First-principles data

We ran DFT-PBEsol on Ga2AlN2P (P3m1) (-2% biaxial strain in the (11-20) plane) and found that its calculated bandgap is 0.00 eV. When orthorhombic CsRb₂MgBr₅ (Immm) is calculated with mBEEF, the calculated bandgap is 4.66 eV. We ran DFT-HSE06 on Cd2BeZnS2Se2 (Pm) and found that its calculated bandgap is 2.61 eV. When trigonal Hg₂Be₂SSe₃ (P3m1) is calculated with B3LYP, the calculated bandgap is 1.27 eV. When tetragonal ditungsten boride (W₂B) (I4/mcm) is calculated with DFT-HSE06, the calculated bandgap is 0.00 eV. In the lab, it shows a band gap of 0 eV (a metal, no gap). We ran BEEF-vdW on rhombohedral TaMoC₂ (R3m) and found that its calculated bandgap is 0.00 eV. We ran TASK on tetragonal La₂AsN (P4/mmm) and found that its calculated bandgap is 0.27 eV. We ran rev-vdW-DF2 on monoclinic Rb₆Cl₂I₃Br (C2) and found that its calculated bandgap is 3.68 eV. We ran DFT-HSE06 on antifluorite magnesium germanide (Fm3̄m) and found that its calculated bandgap is 0.52 eV. In the lab, it shows a band gap of 0.57 eV (optical indirect gap). We ran BEEF-vdW on cubic Sc₄Sb₃Se (Pm3̄m) (fixed Sc₄As₃Se cell) and found that its calculated bandgap is 0.00 eV. We ran HSEsol on tetragonal LaBi₂O₄Cl (P4/mmm) and found that its calculated bandgap is 2.06 eV. Experimentally, LaBi2O4Cl (P21/c) has a band gap of 2.79 eV (powder, optical absorption edge). When orthorhombic Sr₂IrPtN₂ (Pmmm) is calculated with DFT-HSE06, the calculated bandgap is 0.00 eV. We ran SCAN+rVV10 on orthorhombic tungsten(VI) dichloride dioxide (WO₂Cl₂) (Cmcm) and found that its calculated bandgap is 2.66 eV. In experiments on WO2Cl2 (Cc), the band gap is 2.8 eV (UV-vis diffuse reflectance). When tetragonal ScCuRhSi₂ (I4̄m2) is calculated with PBEsol+DMFT, the calculated bandgap is 0.00 eV. We ran DFT-PBEsol on CuAu-ordered silver indium selenide and found that its calculated bandgap is 0.00 eV. In the lab, AgInSe2 (chalcopyrite, I-42d) shows a band gap of 1.24 eV. When monoclinic FrRbAg₂Te₂ (C2/m) is calculated with r2SCAN+D4+SOC, the calculated bandgap is 0.67 eV.